We ran DFT-r2SCAN on La8Ir24GaAl15 (Cmm2) and found that its net magnetization is 0.00 μB per atom.
We ran the study of a defect (r²SCAN, against HSE06's band edges) on Rh on Ti's site in TiSnO4 (Cmmm) and found that its formation energy of the defect with the Fermi level at mid-gap, under growth conditions that favour it is 0.61 eV.
We ran HSE06 with spin-orbit coupling where it matters, at 300 K on triclinic ordered CuIn₀.₅Al₀.₅Te₀.₅S₁.₅ (No. 1) and found that its hole density-of-states effective mass (HSE06) is 0.92 m₀.
We ran DFT-r2SCAN on Mn3Co4Ga (Imm2) and found that its computed band-gap energy is 0.00 eV.
We ran DFT-HSE06 on orthorhombic Nb₂SbO₆F (No. 74) and found that its computed minimum vertical gap between the valence and conduction bands is 3.36 eV and its computed fundamental gap including spin–orbit effects is 3.02 eV.
When the (01-12) face of trigonal YZr₂N₃ (yttrium zirconium nitride) (No. 164) is calculated with DFT-r2SCAN, the H₂ adsorption energy ΔE_ads in the molecular state from r2SCAN is -0.11 eV.
We ran DFT-r2SCAN on KGdMo2O8 (Pbcn) and found that its incompressibility is 34 GPa.
When monoclinic CuCdAlTe₃ (copper cadmium aluminum telluride) (No. 8) is calculated with r²SCAN+rVV10, the conduction-band effective mass is 0.14 m₀.
When cubic ordered CdSe₀.₇₅S₀.₂₅ (No. 215) is calculated with r²SCAN+rVV10, the shear modulus of elasticity is 15 GPa and the E is 41 GPa.
We ran HSE06, as a correction to r²SCAN+rVV10 on the (102) surface of PrCdAsO (P4/nmm) (remark: 4f levels left out) and found that its ionisation energy calculated with HSE06 is 4.24 eV and its electron affinity χ of the lowest-energy surface calculated with HSE06 is 2.35 eV.
When monoclinic ordered In₀.₁₂₅Ga₀.₈₇₅NbO₄ (No. 8) is calculated with r²SCANh, the computed fundamental gap including spin–orbit effects is 4.84 eV, the density ρ is 5.12 g/cm³ and the energy above the convex hull of competing phases is 12 meV per atom.
When tetragonal SrLa₂Sc₂O₇ (strontium lanthanum scandium oxide) (No. 139) is calculated with DFT-r2SCAN, the net magnetization is 0.00 μB per atom.
We ran r²SCAN+rVV10 on rhombohedral Zn₃Al₂Se₆ (zinc aluminum selenide) (No. 146) and found that its V/N is 23.5 Å³/atom.
We ran DFT-r2SCAN on rhombohedral ordered Hf₁.₅Zr₀.₅B (No. 166) (non-spin-polarized) and found that its V/N is 18.0 Å³/atom.
When Co_B in rhombohedral MgB₉N (No. 166) is calculated with r²SCAN, against HSE06's band edges, the depth of the donor charge transition level from the CBM is 1.85 eV, the E_A − E_V is 1.74 eV, the ionization energy of the deepest defect level, measured from the nearer band edge is 0.63 eV, the defect emission peak energy is 1.37 eV and the classical capture barrier is 1.29 eV.
When orthorhombic tetraindium triselenide (In₄Se₃) (No. 58) is calculated with DFT-r2SCAN, the E_form is -0.57 eV/atom.
We ran QSGW on Sb2AsS2 (C2/m) and found that its computed band-gap energy is 0.76 eV.
Experimentally, Cd0.25Zn0.75Se (alloy, F-43m) has a band gap of 2.46 eV (film, 15 K, photoluminescence). When tetragonal ordered Cd₀.₂₅Zn₀.₇₅Se (No. 121) is calculated with HSE06 with spin-orbit coupling, the computed band-gap energy is 2.02 eV.
When monoclinic VS₃ (vanadium sulfide) (No. 11) is calculated with r²SCAN+rVV10, the largest local moment is 1.07 μ_B, the magnetization is 0.00 T and the magnetic energy difference ΔE = E_other − E_FM (lowest-energy other order) is -36 meV per magnetic atom.
When antiperovskite Mn₃ZnN(100) is calculated with r²SCAN+rVV10, the γ_surf is 1.58 J m⁻².
We ran DFT-r2SCAN on hexagonal Zr₂GaC (zirconium gallium carbide) (No. 194) and found that its computed band-gap energy is 0.00 eV.
We ran DFT-HSE06 on HfZr7O16 (P1) and found that its computed band-gap energy is 5.52 eV.
When tetragonal AgCuHgGeTe₄ (No. 82) is calculated with HSE06 with spin-orbit coupling, the SOC-included electronic gap at the HSE06 level is 0.00 eV and the E_inv (HSE06, negative for inverted bands) is 0.02 eV.
We ran r²SCAN+U+rVV10 on monoclinic AlCrO₃ (aluminum chromium oxide) (No. 11) and found that its shear modulus of elasticity is 81 GPa and its E is 208 GPa.